Calculations on ScAg2 (I4/mmm) with AM05 yield a unit-cell edge length a of 3.501 Å and a cell length c of 8.831 Å. When ScAg2 (I4/mmm) is measured, a = 3.519, c = 8.992 Å (MoSi2 type). With r2SCAN+D4, we obtain for FeNdO$_{3}$ perovskite a unit-cell edge length a of 5.601 Å, a lattice parameter b of 7.748 Å and a cell length c of 5.436 Å. Experiment gives it a = 5.59, b = 7.76, c = 5.45 Å (orthorhombic perovskite, 300 K, Pnma setting, neutron powder diffraction, on the paper's own axes). Calculations on CaO$_{5}$SiTi (C2/c) with revPBE+D3 yield a unit-cell edge length a of 6.556 Å, a lattice parameter b of 8.725 Å, a cell length c of 7.033 Å and a β of 113.56 °. Calculations on NiSO4·H2O (C2/c) with vdW-DF-cx yield a mean atomic volume of 9.4 Å3/atom. Experimentally, NiSO4·H2O (C2/c) has a volume of 9.50 Å³/atom (193 K, diffraction). Calculations on CrB-type BNb with B3LYP yield a unit-cell edge length a of 3.317 Å, a lattice parameter b of 8.785 Å and a cell length c of 3.176 Å. Experimentally, BNb (Cmcm) has a = 3.296, b = 8.722, c = 3.165 Å (polycrystal, 295 K, powder X-ray diffraction, on the paper's own axes). With HSE06, we obtain for diamond cubic Si (Fd-3m) a computed energy band gap of 1.15 eV. In experiments on it, the band gap is 1.1 eV (bulk). Calculations on Ru2Ge3 (P-4c2) with MS2 yield a unit-cell edge length a of 5.693 Å and a cell length c of 9.222 Å. In experiments on Ru2Ge3 (P-4c2), a = 5.67, c = 9.184 Å (diffraction). With LDA, we obtain for NdTe$_{2}$ (P4/nmm) a mean atomic volume of 28.9 Å3/atom. Measurements on it find a volume of 29.30 Å³/atom (diffraction). Calculations on TaPt3 (P21/m) with PBEsol yield a mean atomic volume of 15.4 Å3/atom. In experiments on it, the volume is 15.35 Å³/atom (diffraction). Calculations on CO$_{3}$Rb$_{2}$ (P2$_{1}$/c) with PBEsol yield a mean atomic volume of 18.0 Å3/atom. As measured, it has a volume of 17.98 Å³/atom (diffraction). Calculations on NaCl-type BaTe with r2SCAN yield a heat of formation of -2.12 eV/atom. When it is measured, the formation enthalpy is -269.6 kJ/mol. Calculations on paraelectric CsH$_{2}$O$_{4}$P with LAK yield a mean atomic volume of 14.3 Å3/atom. Experiment gives it a volume of 14.67 Å³/atom (diffraction). With HSE06+D3, we obtain for CNiO$_{3}$ (R$\bar{3}$c) (remark: D3 may have made this false; in its own antiferromagnetic order) a magnetic moment per atom of 0.00 μ_B/atom. Calculations on GeO$_{3}$Sr (Pm$\bar{3}$m) with HSE06+D3 yield a computed energy band gap of 2.44 eV. In experiments on it, the band gap is 2.8 eV (cubic perovskite). With vdW-DF2, we obtain for baryte (BaO$_{4}$S) a unit-cell edge length a of 9.051 Å, a lattice parameter b of 5.604 Å and a cell length c of 7.312 Å. As measured, it has a = 8.872, b = 5.452, c = 7.149 Å (powder XRD at ambient conditions, on the paper's own axes). Calculations on sphalerite (SZn) with HSE06+D3 yield an aggregate shear modulus of 34.9 GPa, an effective isotropic Young modulus Y of 91.7 GPa, an isotropic Poisson's ratio of 0.314, a C$_{11}$ of 110 GPa, a C$_{12}$ of 68.2 GPa and a C$_{13}$ of 68.2 GPa. As measured, SZn (F-43m) has a shear modulus of 31.5 GPa (295 K, Voigt-Reuss-Hill average of measured elastic constants), a Young's modulus of 75 GPa (zincblende), a Poisson's ratio of 0.29 (sphalerite, CVD material), a C11 of 104.6 GPa (single crystal, 300 K) and a C12 of 65.3 GPa (single crystal, 300 K). Calculations on KSb (P2$_{1}$/c) with HSE06+D3 yield a unit-cell edge length a of 7.005 Å, a lattice parameter b of 6.778 Å, a cell length c of 13.079 Å and a β of 115.53 °. Experimentally, it has a = 7.156, b = 6.917, c = 13.355 Å (diffraction, on the paper's own axes). Calculations on rock-salt EuS (Fm$\bar{3}$m) with r2SCAN+rVV10 yield a unit-cell edge length a of 5.835 Å. Measurements on it find a = 5.968 Å (rocksalt, 298.15 K). With rVV10, we obtain for IrZr (Pm$\bar{3}$m) a mean atomic volume of 18.5 Å3/atom. In experiments on it, the volume is 18.26 Å³/atom (diffraction). With PBEsol, we obtain for GdFeO₃ (Pnma) a mean atomic volume of 11.2 Å3/atom. In experiments on it, the volume is 11.50 Å³/atom (diffraction). With HSE06+D3, we obtain for MnO$_{3}$Y (P6$_{3}$cm) a unit-cell edge length a of 6.073 Å and a cell length c of 11.350 Å. When it is measured, a = 6.13, c = 11.4 Å (hexagonal, 298 K). Calculations on langasite-type Ga$_{3}$O$_{14}$Si$_{2}$Sr$_{3}$Ta with r2SCAN+D3 (remark: of the electrons alone, at long wavelengths) yield an index of refraction of 1.80 and a double refraction of 0.0597. With r2SCAN, we obtain for defect chalcopyrite ZnGa2S4 (I-4) a unit-cell edge length a of 5.313 Å and a cell length c of 10.394 Å. Measurements on it find a = 5.274, c = 10.44 Å (defect chalcopyrite, 298 K, structure assignment uncertain). With HSE06+D3, Reuss's bound, as under hydrostatic pressure, we obtain for Y-124 (Ba$_{2}$Cu$_{4}$O$_{8}$Y) a bulk modulus B$_{0}$ of 118 GPa. As measured, Ba2Cu4O8Y (Cmmm) has a bulk modulus of 106 GPa (Birch equation fit to low-pressure data, with B'=39, neutron diffraction under pressure). Calculations on orthorhombic perovskite NaO$_{3}$Os with rev-vdW-DF2 yield a C$_{33}$ of 254 GPa, a C$_{44}$ of 66.0 GPa and a C$_{66}$ of 72.6 GPa. With MS2, we obtain for cubic BaZrO3 (Pm-3m) a unit-cell edge length a of 4.198 Å. When it is measured, a = 4.19 Å. Calculations on ceria (CeO$_{2}$) with LDA yield a unit-cell edge length a of 5.358 Å. Measurements on it find a = 5.411 Å (cerianite). Calculations on BaYb2CuO5 (Pnma) with LDA yield a mean atomic volume of 12.6 Å3/atom. When BaYb2CuO5 (Pnma) is measured, the volume is 13.28 Å³/atom (diffraction). Calculations on Cu12Sb4S13 (I-43m) with vdW-DF2 yield a computed energy band gap of 0.00 eV. Calculations on scheelite-type INaO$_{4}$ with revPBE yield a mean atomic volume of 16.6 Å3/atom. In the lab, it shows a volume of 14.18 Å³/atom (diffraction). Calculations on Fe$_{5}$O$_{12}$Tb$_{3}$ garnet with LDA yield a unit-cell edge length a of 12.111 Å. Measurements on Fe5O12Tb3 (Ia-3d) find a = 12.436 Å (garnet, 298 K). Calculations on AlRe$_{2}$ (I4/mmm) with PET-OMATPES (a learned potential that was trained on r2SCAN), at its own relaxed structure and not DFT's yield a heat of formation of -0.32 eV/atom.